Calculated properties

According to PBEsol, ordered Na0.5Li2.5P (P3m1, trigonal) has a volume of 16 Å³ per atom.
At the PBEsol level, rock-salt GaAs (Fm-3m, cubic) (remark: doubtful) shows a density of 6.431 g/cm³. Measurements on GaAs (cubic, F-43m) find a density of 5.32 g/cm³ (298 K).
At the MACE-MPA-0 (machine-learned potential) level, Zr2Ta3C5 (C2/m) shows a bulk modulus of 335 GPa.
According to PBE, ordered ZnS0.5Te0.5 (P-4m2, tetragonal) (remark: doubtful) has a mean electronic relative permittivity of 7.715.
At the PBEsol level, an isolated sheet of TiBr3 (uniaxial strain εxx = -0.75%, x ∥ shortest lattice vector) shows a lattice constant a of 6.175 Å, a lattice constant b of 10.95 Å, a mean distance to the nearest neighbour of 2.525 Å, a height between the outermost atoms of 3.096 Å, a shortest distance from Br to its first shell of neighbours of 2.505 Å and a longest distance from Br to its first shell of neighbours of 2.584 Å.
According to PET-OMAD-S+D3(BJ) (machine-learned potential), WSeS (Cm, monoclinic) ((001) biaxial strain, ε∥ = +2%, ε⊥ = 0) has an energy relative to the unstrained cell of 12.66 meV/atom and a mean in-plane stress, positive in tension of 5.544 GPa.
According to PBE, monoclinic Nb6C5 (C2/m, monoclinic) ([100] axis strained uniaxially by -1.2%) has a longest distance from C to its first shell of neighbours of 2.276 Å and a mean transverse strain of 0.295 %.
At the Stillinger-Weber (force field) level, ordered Cd0.375Hg0.625S (P3m1, trigonal) shows a volume of 25 Å³ per atom.
According to PBEsol, hcp Cu has a lowest optical phonon at the zone centre (negative if imaginary) of 107.3 cm⁻¹.
At the PBEsol level, Ti2V3MoN6 (P3m1) (at 10 GPa) shows a density of states within about 0.4 eV of the Fermi level of 0.655 states/eV per atom.
According to PET-OMAD-S (machine-learned potential), Te (P4/mmm, tetragonal) has a volume of 31 Å³ per atom. Experiment gives Te (P3221) a volume of 33.77 Å³/atom (diffraction).
According to PBE, Ag2Co2As (Cccm, orthorhombic) has a lattice constant a of 7.159 Å, a lattice constant b of 8.196 Å and a lattice constant c of 5.115 Å.
According to PBEsol, an isolated sheet of CrTe2 (+4% in-plane uniaxial strain perpendicular to the shortest lattice vector, other dimensions fixed) has a density of states within about 0.2 eV of the Fermi level of 0.650 states/eV per atom, a spin polarisation near the Fermi level of 71.22 %, a largest spin moment on one atom of 2.640 μB and a uniaxial stress, positive in tension of 1.673 N/m.
According to PBEsol, ordered Mg0.5Cd0.5S (R3m, rhombohedral) (+2% isotropic strain within the (0001) plane) has a volume of 24 Å³ per atom.
According to PET-OMat-S (machine-learned potential), chalcopyrite SnCdAs2 (I-42d, tetragonal) has a shear modulus (Hill average) of 19.10 GPa, a Young's modulus (Hill average) of 49.81 GPa, an elastic constant C11 of 57.18 GPa, an elastic constant C12 of 33.75 GPa, an elastic constant C13 of 35.17 GPa and an elastic constant C33 of 58.39 GPa. When it is measured, the Young's modulus is 75.3 GPa.
According to PBEsol, zinc-blende ZnS (F-43m, cubic) has a mean electronic relative permittivity of 6.067, a long-wavelength refractive index (mean over directions) of 2.463 and a birefringence (extraordinary less ordinary index) of 0.000. Measurements on it find an electronic permittivity of 5.1 (cubic, 298 K) and a refractive index of 2.37 (at 589 nm). Measurements on ZnS (wurtzite, P63mc) find a size of the birefringence of 0.004 (single crystal, at 1400 nm).
At the GFN1-xTB (tight binding) level, ordered Sn0.25Si0.75C (P-43m, cubic) (-3.6% [111] uniaxial strain, lateral dimensions fixed) shows an energy relative to the unstrained cell of 19.43 meV/atom and a uniaxial stress, positive in tension of -15.19 GPa.
According to PBE0@PBE, Sb4Se3SI4 (Pm) has a calculated band gap of 2.6 eV.
According to PBE, CaF2-type CoSi2 has a density of states within about 0.2 eV of the Fermi level of 0.349 states/eV per atom and a mean Fermi velocity of 7.431 10⁵ m/s.
According to rSCAN, rutile (TiO2) has an energy of formation of -3.4 eV per atom. In experiments on it, the formation enthalpy is -912.7 kJ/mol, or -3.153 eV/atom (rutile, 298 K).
According to PBEsol, Heusler Ru2MnSi (Fm-3m, cubic) has a volume of 12 Å³ per atom.
According to PBE+U, Gd2Sn2O7 (Fd-3m) has a largest spin moment on one atom of 6.840 μB. Measurements on Gd2Sn2O7 (Fd-3m) find an ordered moment of 6 μB (pyrochlore, for Gd, 0.1 K, powder neutron diffraction).
According to PBEsol, paraelectric CsH2PO4 (applied [001]–[010] shear of +3.38%) has a calculated smallest direct gap of 5.416 eV.
At the PBEsol level, SnSi5 (P3m1, trigonal) (+2.4% isotropic strain within the (0001) plane) shows a volume of 23 Å³ per atom.
At the PET-MAD-S 1.6 (machine-learned potential) level, In2GaAlSb4 (P3m1) shows a volume of 32 Å³ per atom.
According to SevenNet-l3i5 (machine-learned potential), ordered InGa0.5Al0.5O3 (P-6m2, hexagonal) has a shear modulus (Hill average) of 76.44 GPa, a Young's modulus (Hill average) of 199.6 GPa, an elastic constant C11 of 259.5 GPa, an elastic constant C12 of 137.0 GPa, an elastic constant C13 of 119.3 GPa and an elastic constant C33 of 268.1 GPa.
According to r2SCAN, Ta2Li2P3Cl3 (Amm2, orthorhombic) (remark: doubtful: it includes the strain energy of another functional's geometry) has an energy of formation of -0.7 eV per atom.
At the PBE level, MnZnSe2 (P-6m2) shows a net moment of 1.2 μB per atom.
At the PET-OMAD-S+D3(BJ) (machine-learned potential) level, ZnSr2N2 (I4/mmm, tetragonal) (-2% isotropic strain within the (100) plane) shows a volume of 17 Å³ per atom. Experiment gives unstrained ZnSr2N2 (I4/mmm) a volume of 19.24 Å³/atom (diffraction).
At the LAK level, Ga3SbBi2 (P3m1, trigonal) (remark: doubtful) shows a density of states within about 0.2 eV of the Fermi level of 0.022 states/eV per atom.
At the PBE level, TaTiSr2Se6 (P4/mmm, tetragonal) (remark: doubtful) shows a density of states within about 0.2 eV of the Fermi level of 0.335 states/eV per atom.
According to PBE+D3(BJ), BiSbSe2I2 (Pmn2_1, orthorhombic) (-0.75% isotropic strain within the (010) plane) has a lattice constant a of 4.120 Å, a lattice constant b of 8.681 Å, a lattice constant c of 10.41 Å, a density of 6.623 g/cm³, a mean distance to the nearest neighbour of 2.873 Å and a shortest distance from Sb to its first shell of neighbours of 2.642 Å.